Simulation summary

Within HSE, a sheet of SnSc2Se2Te2 is found to have a calculated min. direct gap of 0.910 eV.
Within HSEsol, Ge2Sc2Te5 [P-3m1] (uniaxial strain ε = +1% along [1-100]) is found to have a calculated min. direct gap of 1.102 eV.
Within HSE06@PBE, Cs2TlBiCl6 [Fm-3m] (same cell size and shape as Cs2TlBiBr6) is found to have a calculated min. direct gap of 3.455 eV.
Within AM05, Li8HfO6 [R-3] ((0001) biaxial strain, ε = +1.5%) is found to have a calculated min. direct gap of 5.541 eV.
Within HSEsol, a sheet of ZrMo2O8 (+3.2% uniaxial strain in its plane, at right angles to a shortest lattice vector) is found to have a calculated min. direct gap of 4.735 eV.
Within DFT-LDA, ordered SnS0.5Se1.5 [P-3m1] (uniaxial strain ε = -2% along [1-100]) is found to have a calculated min. direct gap of 0.702 eV.
Within GW (G0W0@PBE), LaYO3 [P3m1] (+1% uniaxial strain along [11-20]) is found to have a calculated min. direct gap of 5.928 eV.
trirutile-type MgTa2O6 (pressurized to 16 GPa) was studied in HSE06@PBE, where its calculated min. direct gap equals 5.094 eV. Experiment gives MgTa2O6 (P42/mnm) at ambient pressure a band gap of 4.28 eV (absorption edge in optical transmission).
GaBO2Se [Cc] (same cell size and shape as GaBO2Te) was studied in rSCAN, where its calculated min. direct gap equals 1.771 eV.
Within DFT-LDA, Zn3SSe2 [P3m1] (+1% axial strain along [1-100] at fixed cross-section) is found to have a calculated min. direct gap of 1.239 eV.
SrCd2As2 [P-3m1] was studied in LAK, where its calculated min. direct gap equals 1.206 eV.
Within GGA-PBE, CsTlF3 [Fm-3m] (+2% biaxial strain in the (001) plane, other dimensions held) is found to have a calculated min. direct gap of 2.427 eV.
AlPO4 [I-4] was studied in r²SCAN0, where its calculated min. direct gap equals 8.667 eV.
Within GW (G0W0@PBE), MgTiO3 [P4mm] (at 15 GPa) is found to have a calculated min. direct gap of 4.680 eV. Experiment gives MgTiO3 (geikielite, R-3) at ambient pressure a band gap of 3.7 eV.
Within HSE, Ga2BiAlO6 [Cm] is found to have a calculated min. direct gap of 3.679 eV.
Within DFT-LDA, GeIn3SbS7 [P3m1] (same cell size and shape as GeBi3SbS7) is found to have a calculated min. direct gap of 0.701 eV.
open-framework Si (Si24) ((100) biaxial strain, ε = +3%) was studied in HSE06@PBE, where its calculated min. direct gap equals 1.297 eV. Experiment gives unstrained Si (Cmcm) a smallest direct gap of 1.39 eV (powder, optical absorption edge).
Within PBE0@PBE, LaLuAl2O6 [I-42m] is found to have a calculated min. direct gap of 6.330 eV.
B5P3As2 [R3m] was studied in PBE0, where its calculated min. direct gap equals 4.200 eV.
ZrO2 [P42/nmc] (-1% uniaxial strain along [110]) was studied in GGA-PBEsol, where its calculated min. direct gap equals 4.067 eV. When ZrO2 (tetragonal, P42/nmc) is measured, the smallest direct gap is 5.87 eV (film, nanostructure, 5 nm layers in Al2O3 nanolaminate, Al2O3 absorption subtracted, optical transmission and reflection).
K2ClBr [P4/mmm] (on the lattice of Tl2ClBr) was studied in HSE06@PBE, where its calculated min. direct gap equals 5.228 eV.
2H delafossite CuGaO2 was studied in GLLB-SC, where its calculated min. direct gap equals 3.002 eV. When CuGaO2 (Pna21) is measured, the optical gap is 1.47 eV (at an unstated temperature, by diffuse reflectance, on a powder).
SnSiGeO6 [P1] ((010) biaxial strain, ε = +0.8%) was studied in DFT-LDA, where its calculated min. direct gap equals 2.997 eV.
Sc2GaN3 [P-3m1] ((0001) biaxial strain, ε = -1.2%) was studied in LAK, where its calculated min. direct gap equals 2.466 eV.
Zn2NCl [P3m1] was studied in HSE, where its calculated min. direct gap equals 1.111 eV. When Zn2NCl (Pna21) is measured, the band gap is 3.21 eV.
Within PBE+D3(BJ), γ-InSe (uniaxial strain ε = -2% along [0001]) is found to have a calculated min. direct gap of 0.165 eV. Experiment gives unstrained InSe (rhombohedral, R3m) a smallest direct gap of 1.35 eV.
Ba2GaTaO6 [Fm-3m] was studied in GGA-PBEsol, where its calculated min. direct gap equals 3.942 eV.
Within PBE+D3(BJ), tetragonal BiOCl [P4/nmm] is found to have a calculated min. direct gap of 2.950 eV. When BiOCl (P4/nmm) is measured, the smallest direct gap is 3.5 eV (298 K, optical absorption).
ScLuAl2O6 [I-42m] was studied in HSEsol, where its calculated min. direct gap equals 4.708 eV.
ordered AlP0.5As0.25Sb0.25 [Pmm2] ((010) biaxial strain, ε = -2%) was studied in r²SCAN, where its calculated min. direct gap equals 0.702 eV.
Within GGA-PBE, HfZrO4 [Pc] (-2.4% biaxial strain in the (001) plane) is found to have a calculated min. direct gap of 4.144 eV.
SrMgZnN2 [P2/c] was studied in GGA-PBEsol, where its calculated min. direct gap equals 1.011 eV.